Compound & Space group & Case & Theory & Remark & Result & measured \\
\hline
GdLa2O3(10-11) slab & P-3m1 & - & DFT-r2SCAN & - & surface energy γ 1.02 J/m² & - \\
Y2Si3O3N4 & P-421m & (101) surface & DFT-r2SCAN & - & surface energy γ 1.72 J/m² & - \\
Pt2CoFe & P4/mmm & - & DFT-r2SCAN & - & largest atomic magnetic moment 3.28 Bohr magnetons; μ_0M_s 1.28 T; magnitude of the spin polarisation P at the Fermi energy 56 % & - \\
SnTiCa2Si2O10 & P-1 & - & r²SCAN+rVV10 & - & magnetic moment per atom 0.00 μB per atom & - \\
Pt6La5 & Cmmm & - & DFT-r2SCAN & - & magnetic moment per atom 0.00 μB per atom & - \\
MnFe3Si4 & R3 & (21-31) surface & DFT-r2SCAN & - & surface energy γ 2.14 J/m² & - \\
Sc4C3 & I-43d & (100) surface & r²SCAN+rVV10 & may be polar & surface energy γ 2.35 J/m² & - \\
Cu2Sb-type MnAlGe & P4/nmm & - & DFT-r2SCAN & - & volume 14.8 Å3/atom & volume = 15.15 Å³/atom (diffraction) \\